Formula  Space group  System  Functional  Remark  Result  measured
Ba2SrHf3O9  P4/mmm  -  r2SCAN  -  theoretical bandgap 4.18 eV  -
copper(II) oxide  P4/nmm  -  r2SCAN+rVV10  -  average volume per atom 11.4 Å3/atom  CuO (C2/c): volume = 10.13 Å³/atom (diffraction)
Cs2LiYCl6  I4/mmm  -  HSE06  -  theoretical bandgap 6.38 eV  Cs2LiYCl6 (Fm-3m): band gap = 7.5 eV (estimate from optical spectroscopy)
TaNb2B2  P4/mbm  +4.5% equibiaxial strain in (001)  PBE  -  average DOS within approximately ±0.2 eV of the Fermi level 0.351 states/eV per atom; ΔE vs. the undeformed cell 76.86 meV atom⁻¹; mean in-plane stress σ∥ (positive = tensile) 19.51 GPa  -
FePt2Au  P4/mmm  -  PBEsol  not the ground state  compression modulus 229 GPa  -
yttrium orthoaluminate  R32  uniaxial [1-100] strain of +1.2%  r2SCAN  -  ΔE vs. the undeformed cell 1.173 meV atom⁻¹; axial stress under uniaxial loading (tensile positive) 2.730 GPa  -
K5Cl4I  R-3m  at 1 GPa  PET-OMat-S (machine-learned potential)  -  average volume per atom 33.0 Å3/atom  -
Cd3S2Se  Cm  -1.5% equibiaxial strain in (100)  TPSS  -  directional harmonic mean hole mass ⟨1/mh*⟩⁻¹ 0.329 m₀  -
VNbCN  P3m1  +3% equibiaxial strain in (11-20)  r2SCAN+rVV10  -  theoretical bandgap 0.00 eV  -
ZrSiC2  R3m  uniaxial [0001] strain of +0.75%  PET-MAD-S 1.6+D3(BJ) (machine-learned potential)  -  ΔE vs. the undeformed cell 0.658 meV atom⁻¹; axial stress under uniaxial loading (tensile positive) 2.181 GPa  -
Sb2SeTe2  -  sheet, +1.5% uniaxial strain along a shortest lattice vector  r2SCAN  -  conduction-band effective mass 0.12 m₀  -
AgIn  P-6m2  -  PBEsol  -  density ρ 9.298 g cm⁻³; nearest-neighbor distance averaged over all atoms 2.928 angstrom; lattice constant a 3.170 angstrom; lattice constant c 4.570 angstrom; avg. NN distance at the In site (12 neighbors) 3.049 angstrom  -